DFT results

When KNaSe (P4/nmm) is calculated with DFT (PBEsol) (remark: without LO-TO splitting), the ω_max(Γ) is 202 cm⁻¹.
We ran r2SCAN+D3(BJ) on BiSbSTe₂ (Cm) (-2% [010] uniaxial strain) (remark: without LO-TO splitting) and found that its ω_max(Γ) is 227 cm⁻¹.
In experiments on MgF2 (P42/mnm), the highest zone-centre phonon is 515 cm⁻¹ (polarized Raman scattering at room temperature). When MgF₂ (Fd3̄m) is calculated with r2SCAN meta-GGA (remark: without LO-TO splitting), the ω_max(Γ) is 642 cm⁻¹.
We ran PET-OMAD-S+D3(BJ) (machine-learned potential) on Pb₃Cd₂S₂Te₃ (R3m) (remark: without LO-TO splitting) and found that its ω_max(Γ) is 271 cm⁻¹.
When BiGa₂Sr (P4/mmm) is calculated with DFT (PBEsol) (remark: without LO-TO splitting), the ω_max(Γ) is 152 cm⁻¹.
We ran PET-OMat-S (machine-learned potential) on CsI₂ (C2/m) (remark: without LO-TO splitting) and found that its ω_max(Γ) is 155 cm⁻¹.
When Ti3GeO8 (P-4m2) is calculated with r2SCAN meta-GGA (remark: without LO-TO splitting), the ω_max(Γ) is 734 cm⁻¹.
We ran DFT (PBEsol) on W (P6/mmm) (remark: without LO-TO splitting) and found that its ω_max(Γ) is 175 cm⁻¹.
We ran r2SCAN meta-GGA on ordered In₀.₅Ga₀.₅As₀.₂₅P₀.₅Sb₀.₂₅ (P2) (at 2 gigapascals) (remark: without LO-TO splitting) and found that its ω_max(Γ) is 326 cm⁻¹.
When Hg₆MgSe₅Te₂ (R3m) (-0.8% biaxial strain parallel to (0001)) is calculated with DFT (PBEsol) (remark: without LO-TO splitting), the ω_max(Γ) is 303 cm⁻¹.
We ran r2SCAN+D3(BJ) on MoMgSrBaO₆ (F4̄3m) (remark: without LO-TO splitting) and found that its ω_max(Γ) is 817 cm⁻¹.
When ZnFe₂Ti₃ (P4/mmm) is calculated with r2SCAN meta-GGA (remark: without LO-TO splitting), the ω_max(Γ) is 357 cm⁻¹.
We ran DFT (PBEsol) on TiSnO4 (I41md) (remark: without LO-TO splitting) and found that its ω_max(Γ) is 756 cm⁻¹.
We ran PET-OMat-S (machine-learned potential) on MgCuPd2 (P4/mmm) (on the lattice of MgPtPd2) (remark: without LO-TO splitting) and found that its ω_max(Γ) is 245 cm⁻¹.
When ZnSeF (C2) (+1.6% biaxial strain parallel to (001)) is calculated with MACE-MPA-0+D3(BJ) (machine-learned potential) (remark: without LO-TO splitting), the ω_max(Γ) is 430 cm⁻¹.
We ran Stillinger-Weber (force field) on ordered Cd₀.₆Hg₀.₄S₀.₈Te₀.₂ (Imm2) (at 2 gigapascals) (remark: without LO-TO splitting) and found that its ω_max(Γ) is 384 cm⁻¹.
When Ga₃RuMg₂ (R3̄m) (-1% biaxial strain parallel to (0001)) is calculated with r2SCAN meta-GGA (remark: without LO-TO splitting), the ω_max(Γ) is 322 cm⁻¹.
When CoCa₃C₄ (C2/m) (-0.5% biaxial strain parallel to (100)) is calculated with DFT (PBEsol) (remark: doubtful: the cell may not be fully relaxed; without LO-TO splitting), the ω_max(Γ) is 1626 cm⁻¹.
In experiments on unstrained BaO (Fm-3m), the highest zone-centre phonon is 146 cm⁻¹ (infrared TO mode). We ran r2SCAN meta-GGA on B8 BaO (+2.4% axial strain along [11̄00] at fixed cross-section) (remark: without LO-TO splitting) and found that its ω_max(Γ) is 422 cm⁻¹.
When Cd₂AsI (I4̄2d) (at 3 gigapascals) is calculated with optB88-vdW (remark: without LO-TO splitting), the ω_max(Γ) is 255 cm⁻¹.
When SnGe2N4 (Imma) (+1.5% biaxial strain in the (010) plane) is calculated with DFT (PBEsol) (remark: without LO-TO splitting), the ω_max(Γ) is 742 cm⁻¹.
We ran DFT-LDA on PdSrH₄ (Immm) (remark: without LO-TO splitting) and found that its ω_max(Γ) is 1942 cm⁻¹.
When L12 AgPt₃ (+2% [110] uniaxial strain) is calculated with DFT (PBEsol) (remark: without LO-TO splitting), the ω_max(Γ) is 206 cm⁻¹.
We ran rVV10 on CoBr₃ (C2/m) (in the unit cell of IrBr₃) (remark: without LO-TO splitting) and found that its ω_max(Γ) is 263 cm⁻¹.
In experiments on unstrained CuGeO3 (orthorhombic, non-dimerized, Pmma), the highest zone-centre phonon is 890.9 cm⁻¹ (single crystal, inelastic neutron scattering). We ran r2SCAN+D3(BJ) on orthorhombic CuGeO₃ (+1% biaxial strain parallel to (001)) (remark: not the ground state; without LO-TO splitting) and found that its ω_max(Γ) is 867 cm⁻¹.
We ran HSE06+D3 on Bi₄Sb₂S₃ (P3̄m1) (remark: without LO-TO splitting) and found that its ω_max(Γ) is 231 cm⁻¹.
When Ni₂IrRu₃ (P3m1) is calculated with r2SCAN meta-GGA (remark: without LO-TO splitting), the ω_max(Γ) is 274 cm⁻¹.
We ran r2SCAN meta-GGA on AgCuAl2S2Te2 (C2) (remark: without LO-TO splitting) and found that its ω_max(Γ) is 402 cm⁻¹.
We ran DFT (PBEsol) on SnPb₄S₄Se (R3̄m) (+1% biaxial strain parallel to (0001)) (remark: without LO-TO splitting) and found that its ω_max(Γ) is 225 cm⁻¹.
We ran DFT (PBEsol) on Hg₂Cd₄S₄TeSe (P1) (+1.5% biaxial strain parallel to (001)) (remark: without LO-TO splitting) and found that its ω_max(Γ) is 276 cm⁻¹.
When Mo3WO12 (Cm) (at 6 GPa) is calculated with DFT (PBEsol) (remark: without LO-TO splitting), the ω_max(Γ) is 1047 cm⁻¹.
We ran MACE-MPA-0 (machine-learned potential) on NiSi₂ (Fm3̄m) (ε_biax = +2.25% in the (110) plane, all other strains zero) (remark: without LO-TO splitting) and found that its ω_max(Γ) is 258 cm⁻¹.